* Ge3Sn [P-4m2]: GFN1-xTB (tight binding) cell volume per atom 26.1 Å^3/atom
* cubic lead hafnate [Pm-3m], relaxed from Pmmm: PET-MAD-S 1.6 (machine-learned potential) cell volume per atom 14.1 Å^3/atom; vs measured: PbHfO3 (Pbam): volume = 13.97 Å³/atom (diffraction)
* ilmenite-type magnesium metastannate: GGA-PBE cell volume per atom 11.7 Å^3/atom
* 19H-silicon carbide: Tersoff (force field) cell volume per atom 9.8 Å^3/atom; vs measured: volume = 10.34 Å³/atom (diffraction)
* indium aluminum gallium phosphide (In3AlGa2P6) [P31m]: PET-OMat-S (machine-learned potential) cell volume per atom 23.6 Å^3/atom
* titanium tin sulfide (TiSnS4) [P3m1], P = 1.5 GPa: PBE+D3(BJ) cell volume per atom 19.8 Å^3/atom
* Ge7Si6Sn [C2], under biaxial strain of -1% in the (100) plane: GGA-PBEsol cell volume per atom 21.8 Å^3/atom
* zinc telluride (ZnTe) [P6_3/mmc]: GGA-PBEsol cell volume per atom 22.9 Å^3/atom; vs measured: ZnTe (F-43m): volume = 28.08 Å³/atom (diffraction)
* indium gallium selenide (InGaSe2) [P-6m2]: optB88-vdW cell volume per atom 28.3 Å^3/atom
* cadmium oxide (CdO) [P4_2/mnm]: PET-OMat-S (machine-learned potential) cell volume per atom 17.9 Å^3/atom; vs measured: CdO (Fm-3m): volume = 12.95 Å³/atom (diffraction)
* AlAs5Ga6N2 [Cm]: PET-OMAD-S (machine-learned potential) cell volume per atom 18.8 Å^3/atom
* anti-Ruddlesden-Popper Ba4OSb2 [I4/mmm], under uniaxial strain of -3% in the [110] direction: PBE+D3(BJ) cell volume per atom 34.9 Å^3/atom; vs measured: unstrained Ba4OSb2 (I4/mmm): volume = 33.55 Å³/atom (diffraction)
* hafnium cobalt nickel germanide (HfCo5NiGe6) [Cmm2]: GGA-PBEsol cell volume per atom 12.8 Å^3/atom
* Pb3SeTe2 [P-6m2]: GGA-PBEsol cell volume per atom 31.9 Å^3/atom
* HoAs [Fm-3m], +1.5% biaxial strain in the (110) plane: PET-OMat-S (machine-learned potential) (remark: not the ground state) cell volume per atom 24.8 Å^3/atom; vs measured: unstrained HoAs (Fm-3m): volume = 24.00 Å³/atom (diffraction)
* Hf3Co2Si3 [Cmcm]: GGA-PBE cell volume per atom 15.3 Å^3/atom
* Ge8SSe4Te3 [Pm], under uniaxial strain of +4.5% in the [010] direction: rev-vdW-DF2 cell volume per atom 25.3 Å^3/atom
* lead tin titanium oxide (Pb2SnTiO6) [Amm2]: GGA-PBEsol cell volume per atom 13.1 Å^3/atom
* HgMg2STe3Zn [Pmm2], under biaxial strain of +0.5% in the (001) plane: MACE-MPA-0 (machine-learned potential) cell volume per atom 31.3 Å^3/atom
* platinum (Pt): SevenNet-0 (machine-learned potential) cell volume per atom 15.8 Å^3/atom; vs measured: volume = 15.08 Å³/atom (diffraction)
* β-pyrochlore CsO6Os2, P = 6 GPa: GGA-PBEsol cell volume per atom 13.9 Å^3/atom
* gallium zinc aluminum oxide (GaZnAlO4) [R3m]: GGA-PBEsol cell volume per atom 10.3 Å^3/atom
* ScGaN2 [R-3m]: LDA cell volume per atom 10.0 Å^3/atom
* cubic perovskite PbSnO3 [Pm-3m]: CHGNet 0.3.0 (machine-learned potential) cell volume per atom 14.1 Å^3/atom; vs measured: PbSnO3 (Fd-3m): volume = 15.39 Å³/atom (diffraction)
* Fe2CuNi5 [Pmmm], +0.5% biaxial strain in the (001) plane: EAM (force field) cell volume per atom 11.3 Å^3/atom
* CoSb6Se2 [P-62m]: GGA-PBEsol cell volume per atom 23.6 Å^3/atom
* Ge3Si4Sn [Cm], under uniaxial strain of +0.8% in the [010] direction: GFN1-xTB (tight binding) cell volume per atom 23.9 Å^3/atom
* MnFeTe2 [P-3m1], +1% biaxial strain in the (0001) plane: GGA-PBEsol cell volume per atom 18.9 Å^3/atom
* CHf6N5 [C2/m], under uniaxial strain of +0.8% in the [100] direction: r²SCAN cell volume per atom 11.7 Å^3/atom
* zirconium titanium oxide (ZrTi3O8) [Cm], P = 10 GPa: GGA-PBE cell volume per atom 12.2 Å^3/atom
* zirconium molybdenum nitride (ZrMoN2) [P-3m1]: r²SCAN+D3(BJ) cell volume per atom 11.0 Å^3/atom
* NbVO5 [Cm], +0.8% biaxial strain in the (001) plane: PET-OMat-S (machine-learned potential) cell volume per atom 13.9 Å^3/atom